Calculated properties

| formula | space group | case | theory | calculated minimum direct band gap [eV] | experiment |
|---|---|---|---|---|---|
| TiSi2O6 | C222 | -1.6% uniaxial strain along [010] | r2SCAN meta-GGA | 4.717 | - |
| Cu3In2AlO6 | P-3m1 | - | HSEsol | 2.902 | - |
| KS | P-62m | - | SCAN | 2.135 | - |
| Al2AsP | R3m | - | PBE0 | 3.662 | - |
| MoTe2 | - | two-dimensional crystal | WC | 1.220 | - |
| LaLuTa2S8 | Cm | - | HSE06+D3(BJ) | 1.452 | - |
| GaAl3O6 | R3 | - | HSE06@PBE | 7.101 | GaAl3O6 (alloy, R-3c): band gap 7.88 eV (film, XPS energy-loss onset) |
| monoclinic MgBaF2Cl2 | Cm, #8 | - | r2SCAN meta-GGA | 5.711 | - |
| rhombohedral ordered Si0.5Ge0.5 | R-3m, #166 | under biaxial strain of +0.5% in the (0001) plane | PBE0@PBE | 1.910 | - |
| Mg2SSe | P3m1 | - | HSE06@PBE | 3.674 | - |
| trigonal Sn2TiS5Se | P3m1, #156 | - | DFT (PBE) | 0.307 | - |
| CdZnTe2 | R3m | - | DFT-LDA | 0.717 | - |
| cubic perovskite ZrPbO3 | - | - | rVV10 | 2.329 | - |
| monoclinic SnCdO2 | Pm, #6 | - | PBE+rVV10L | 0.938 | - |
| tetragonal InLiO2 | I4_1/amd, #141 | under biaxial strain of +1.2% in the (001) plane | WC | 2.484 | - |
| rhombohedral InSc2YN4 | R-3m, #166 | - | DFT (PBEsol) | 1.499 | - |